Calculated properties

At the DFT (PBE) level, vanadium incorporated on the Ti sublattice in orthorhombic TiBaO₃ (1 in 6) shows a net spin moment of the cell of 1.001 μB and a largest spin moment on one atom of 0.836 μB.
According to DFT (PBEsol), ferroelectric NaNO₂ has a volume of 13 Å³ per atom. As measured, it has a volume of 13.00 Å³/atom (30 K, diffraction).